Computed values

[TM] double perovskite Ba2CdWO6 (Fm-3m), Ga substituting for Cd, 1 in 4 (remark: doubtful: it includes the strain energy of another functional's geometry): substitution energy = 0.44 eV
[TPSS] trigonal SrSi2 (P-3m1): computed band gap = 0.00 eV; vs experiment: SrSi2 (P4132): band gap = 0.04 eV (infrared optical conductivity)
[HSE06] trigonal Sc2Pt3Sn (P-3m1), (10-10) slab, 8.0 Å thick film: computed band gap = 0.00 eV
[rVV10] monoclinic CaSn2Br6 (C2/m), Ga_Sn center, 1 out of 6: substitution energy = 0.83 eV
[PBEsol] hexagonal Sc10Sb3Te3 (P-62m), Bi_Sc center (next to 3 Sb, 2 Sc and 3 Te), 1 out of 20: substitution energy = 2.07 eV
[r²SCAN] hexagonal LiTaO2 (P63/mmc), (11-20) slab, 4.3 Å thick film: mean distance to the nearest neighbour = 1.926 Å, distance between the film's outermost nuclei = 2.917 Å, shortest distance between two atoms = 1.900 Å
[HISS] SrMgIn3 (I-4m2), (100) surface, 7.0 Å film: computed band gap = 0.00 eV
[r²SCAN] monoclinic La4Zr3ScBi2Sb2 (C2): density of states within about 0.4 eV of the Fermi level = 1.222 states/eV per atom
[PET-MAD-S 1.6 (machine-learned potential)] monoclinic Cd4Sn2SeS7 (Pm): shear modulus (Hill average) = 12.98 GPa, Young's modulus (Hill average) = 34.07 GPa, highest zone-centre vibration of the computed cell = 346.4 cm⁻¹, energy of mixing from Cd2SnSe4 and Cd2SnS4 in the I-42m structure = 1.221 meV/atom, Poisson's ratio (Hill average) = 0.312, longitudinal speed of sound in a polycrystal = 3.314 km/s
[HISS] hexagonal Ag3Al (P-6m2), (11-20) slab, 5.8 Å thick film: computed band gap = 0.00 eV
[r2SCAN+rVV10] monoclinic Bi4Sb2Se4Te5 (Cm): electron effective mass = 0.17 electron masses
[HSE06] monoclinic CoIrPt4Al8 (C2/m): density of states within about 0.4 eV of the Fermi level = 0.129 states/eV per atom, energy of mixing from CoPt2Al4 and IrPt2Al4 in the R-3m structure = 3.682 meV/atom
[DD-RSH-CAM] cubic BaSrZrMnO6 (F-43m) (remark: not the ground state): magnetic moment = 0.30 μB per atom
[r²SCAN] hexagonal CrSi2: lattice constant a = 4.365 Å, lattice constant c = 6.314 Å; vs experiment: a = 4.42, c = 6.35 Å (C40)
[r²SCAN] La4Se3S (Pm-3m): formation energy = -2.30 eV per atom
[r²SCAN] triclinic La6As2P3Se (P-1), Sn_As center, 1 out of 6: substitution energy = 2.48 eV
[r2SCAN+D3(BJ)] monoclinic HfS2Br2 (C2/m), 2D form, number of layers: 2: ionization energy = 6.29 eV
[HSE06] tetragonal HfTaAu (P4/nmm), (100) slab, 6.9 Å thick film (remark: doubtful: it includes the strain energy of another functional's geometry): surface energy = 2.32 J/m²
[r2SCAN+SOC] orthorhombic Pd5CuIn2 (Pbam), Ag_Cu center, 1 out of 4 (remark: doubtful: it includes the strain energy of another functional's geometry): substitution energy = 0.12 eV
[r²SCAN] cubic YAl (Pm-3m), neutral V_Al center, 32-atom supercell, Al-rich conditions: formation energy = 1.17 eV
[r²SCAN] monoclinic LaAu9Bi2 (C2/m), Si_Bi center, 1 out of 6: mean distance from the doped site to its 15 nearest neighbours = 3.395 Å, change in volume per atom = 1.383 %
[HISS+SOC] monoclinic Ba4Bi2S (C2/m), (110) slab, 8.9 Å thick film: ionization energy = 2.88 eV
[HSE12s] L12 TaCo3 (Pm-3m): density of states within about 0.4 eV of the Fermi level = 0.393 states/eV per atom
[HSE06] orthorhombic MgHg3Se2Te2 (Cmm2), S_Se center, 1 out of 8 (remark: doubtful: it includes the strain energy of another functional's geometry): substitution energy = 0.11 eV